Simulation summary

- hexagonal tungsten disilicide: r²SCAN cell volume per atom 13 Å³ per atom; vs experimental value: WSi2 (I4/mmm): volume 13.48 Å³/atom (diffraction)
- lithium indium diselenide (space group Pna2<sub>1</sub>, no. 33): PET-OMAD-S (machine-learned potential) cell volume per atom 26 Å³ per atom
- potassium aurate (space group Cmcm, no. 63), +1% [001] uniaxial strain: MACE-MPA-0 (machine-learned potential) cell volume per atom 21 Å³ per atom; vs experimental value: unstrained KAuO2 (Pmmm): volume 15.75 Å³/atom (diffraction)
- Pb<sub>2</sub>SeTe (space group P4/mmm, no. 123): LDA cell volume per atom 30 Å³ per atom
- Au (space group Fm-3m): GGA-PBE cell volume per atom 18 Å³ per atom; vs experimental value: volume 16.96 Å³/atom (diffraction)
- Li<sub>3</sub>Ag<sub>3</sub>NAs (space group P3m1, no. 156): GGA-PBEsol cell volume per atom 15 Å³ per atom
- sodium peroxide (space group P-62m, no. 189): PET-OMat-S (machine-learned potential) cell volume per atom 13 Å³ per atom; vs experimental value: volume 12.48 Å³/atom (diffraction)
- marcasite-type ruthenium diphosphide: r²SCAN cell volume per atom 15 Å³ per atom; vs experimental value: volume 14.42 Å³/atom (diffraction)
- barium strontium manganese oxide Ba<sub>2</sub>SrMn<sub>3</sub>O<sub>9</sub> (space group P6<sub>3</sub>/mmc, no. 194): PBE+U cell volume per atom 13 Å³ per atom
- KLaSTe (space group R3m, no. 160): LDA cell volume per atom 31 Å³ per atom
- aluminum indium nitride AlInN<sub>2</sub> (space group R3m, no. 160): MACE-MPA-0 (machine-learned potential) cell volume per atom 13 Å³ per atom
- Ti-Mo-Ru compound TiMoRu<sub>2</sub> (space group P4/mmm, no. 123): GGA-PBEsol cell volume per atom 14 Å³ per atom